Computed values

BaTb$_2$MgO$_5$ (Immm, no. 71) by a learned potential, at 300 K with vibrations, on a structure that the potential relaxed and DFT didn't → vibrationally corrected equilibrium volume at 300 K (machine learning interatomic potential) 14.00 Å3/atom
Ba$_5$Rh$_6$Sb$_6$ (Im-3m, no. 229) by a learned potential, at 300 K with vibrations, on a structure that the potential relaxed and DFT didn't → vibrationally corrected equilibrium volume at 300 K (machine learning interatomic potential) 25.33 Å3/atom
LaRu4Ir4Ga8 (I4/mmm) by a learned potential, at 300 K with vibrations, on a structure that the potential relaxed and DFT didn't → vibrationally corrected equilibrium volume at 300 K (machine learning interatomic potential) 15.31 Å3/atom
CaIr$_2$SiP (I4mm, no. 107) by a learned potential, at 300 K with vibrations, on a structure that the potential relaxed and DFT didn't → vibrationally corrected equilibrium volume at 300 K (machine learning interatomic potential) 16.08 Å3/atom
Zr3Nb2Sn4 (P63/mcm) by a learned potential, at 300 K with vibrations, on a structure that the potential relaxed and DFT didn't → vibrationally corrected equilibrium volume at 300 K (machine learning interatomic potential) 20.77 Å3/atom
Dy$_3$InN (Pm-3m, no. 221) by a learned potential, at 300 K with vibrations, on a structure that the potential relaxed and DFT didn't → vibrationally corrected equilibrium volume at 300 K (machine learning interatomic potential) 21.80 Å3/atom; vs experiment: volume 21.92 Å³/atom (diffraction)
gamma-LiFeO$_2$ by a learned potential, at 300 K with vibrations, on a structure that the potential relaxed and DFT didn't → vibrationally corrected equilibrium volume at 300 K (machine learning interatomic potential) 8.92 Å3/atom
Ti$_3$Nb$_2$BP$_3$ (P6$_3$/mcm, no. 193) by a learned potential, at 300 K with vibrations, on a structure that the potential relaxed and DFT didn't → vibrationally corrected equilibrium volume at 300 K (machine learning interatomic potential) 13.68 Å3/atom
SrPd5P3 (Cmcm) by a learned potential, at 300 K with vibrations, on a structure that the potential relaxed and DFT didn't → vibrationally corrected equilibrium volume at 300 K (machine learning interatomic potential) 16.78 Å3/atom
Ca$_3$Pd$_2$Zn$_4$Ga$_5$ (Immm, no. 71) by a learned potential, at 300 K with vibrations, on a structure that the potential relaxed and DFT didn't → vibrationally corrected equilibrium volume at 300 K (machine learning interatomic potential) 18.66 Å3/atom
NdBO3 (Pnma) by a learned potential, at 300 K with vibrations, on a structure that the potential relaxed and DFT didn't → vibrationally corrected equilibrium volume at 300 K (machine learning interatomic potential) 11.61 Å3/atom; vs experiment: volume 11.73 Å³/atom (diffraction)
LiAuSn (Pnma, no. 62) by a learned potential, at 300 K with vibrations, on a structure that the potential relaxed and DFT didn't → vibrationally corrected equilibrium volume at 300 K (machine learning interatomic potential) 18.87 Å3/atom; vs experiment: LiAuSn (P63/mmc): volume 19.01 Å³/atom (diffraction)
La$_3$TiBi$_2$Sb$_3$ (P6$_3$/mcm, no. 193) by a learned potential, at 300 K with vibrations, on a structure that the potential relaxed and DFT didn't → vibrationally corrected equilibrium volume at 300 K (machine learning interatomic potential) 28.27 Å3/atom
CuZn$_2$Ga (Pnma, no. 62) by a learned potential, at 300 K with vibrations, on a structure that the potential relaxed and DFT didn't → vibrationally corrected equilibrium volume at 300 K (machine learning interatomic potential) 14.39 Å3/atom
CoSi3P4 (I-42m) by a learned potential, at 300 K with vibrations, on a structure that the potential relaxed and DFT didn't → vibrationally corrected equilibrium volume at 300 K (machine learning interatomic potential) 17.29 Å3/atom
Pd2HoGe (Pnma, no. 62) by a learned potential, at 300 K with vibrations, on a structure that the potential relaxed and DFT didn't → vibrationally corrected equilibrium volume at 300 K (machine learning interatomic potential) 17.91 Å3/atom
Mo2CoGa2B2 (Cmmm) by a learned potential, at 300 K with vibrations, on a structure that the potential relaxed and DFT didn't → vibrationally corrected equilibrium volume at 300 K (machine learning interatomic potential) 11.51 Å3/atom
Zr$_5$Sn$_4$ (P6$_3$/mcm, no. 193) by a learned potential, at 300 K with vibrations, on a structure that the potential relaxed and DFT didn't → vibrationally corrected equilibrium volume at 300 K (machine learning interatomic potential) 21.94 Å3/atom
Y$_3$Cu$_3$Sb$_4$ (I-43d, no. 220) by a learned potential, at 300 K with vibrations, on a structure that the potential relaxed and DFT didn't → vibrationally corrected equilibrium volume at 300 K (machine learning interatomic potential) 21.60 Å3/atom